Computed values

* Sb2Te2Se (space group Immm): PBEsol volume 30.4 Å³/atom; vs experimental value: Sb2Te2Se (R-3m): volume = 30.32 Å³/atom (302 K, diffraction)
* InRhPdZn (space group F-43m): PBEsol volume 15.1 Å³/atom
* GeZr2O6 (space group Cm): PBEsol volume 12.5 Å³/atom
* Al7P4SbAs2 (space group P1): r²SCAN volume 22.3 Å³/atom
* MgAl2O4 (space group R3m): r²SCAN volume 9.4 Å³/atom; vs experimental value: MgAl2O4 (Fd-3m): volume = 9.87 Å³/atom (diffraction)
* BeZnS2 (space group P-4m2): PET-OMat-S+D3(BJ) (machine-learned potential) volume 16.6 Å³/atom
* LiHfCu4 (space group F-43m): PBEsol volume 13.4 Å³/atom
* FeCo2Ga (space group Fm-3m): PBEsol volume 11.2 Å³/atom; vs experimental value: volume = 11.80 Å³/atom (diffraction)
* CeNI (space group P4/nmm): r2SCAN+rVV10 volume 24.5 Å³/atom
* BiTeF (space group P63mc), -2% biaxial strain in the (0001) plane: PBEsol volume 26.4 Å³/atom
* GaAl2BAs4 (space group R3m): PBEsol volume 20.5 Å³/atom
* BeIn2SnAs2P2 (space group C2), at 3 GPa: PET-OMat-S (machine-learned potential) volume 23.4 Å³/atom
* InAlTe3 (space group C2/m): r2SCAN+D3(BJ) volume 33.6 Å³/atom
* TiTe3 (space group P21/m): HSE06+D3(BJ) volume 24.7 Å³/atom
* MgZn2O3 (space group I4/mmm), +0.75% biaxial strain in the (001) plane: WC volume 9.8 Å³/atom
* Rh2CdGa3 (space group Fmmm): HSE06 volume 17.9 Å³/atom
* RbTlS (space group R3m): r²SCAN volume 34.4 Å³/atom
* CuScSe2 (space group Pmm2), at 0.5 GPa: rVV10 volume 23.8 Å³/atom
* BeMgSe2 (space group C2): PET-MAD-S 1.6 (machine-learned potential) volume 21.5 Å³/atom
* HfRu4Zn2Ge (space group P4/mmm): HSE06 volume 14.2 Å³/atom
* KCe2FeO6 (space group R-3): CHGNet 0.3.0+D3(BJ) (machine-learned potential) volume 15.5 Å³/atom
* Rb2YScSe4 (space group P2/m), -1.2% uniaxial strain along [001]: PET-OMAD-S (machine-learned potential) volume 28.0 Å³/atom
* Sr2Pt2Sn (space group Immm): rev-vdW-DF2 volume 25.6 Å³/atom
* AlB2-type MnB2 (space group P6/mmm): optPBE-vdW volume 7.8 Å³/atom; vs experimental value: volume = 7.92 Å³/atom (diffraction)